DFT results

When TiW (space group P21/m) is calculated with PBEsol, the mean atomic volume is 15.7 A^3/atom.

We ran r2SCAN+D3(BJ)-ATM+SOC on In₄NSbAs₂ (space group #25) and found that its mean atomic volume is 25.6 A^3/atom.

We ran PBEsol on In₂Si₂O₇ (space group #227) and found that its mean atomic volume is 9.6 A^3/atom. In the lab, In2Si2O7 (C2/m) shows a volume of 11.89 Å³/atom (300 K, diffraction).

We ran TM on Ag₃CuAl₄ (space group #123) and found that its mean atomic volume is 15.4 A^3/atom.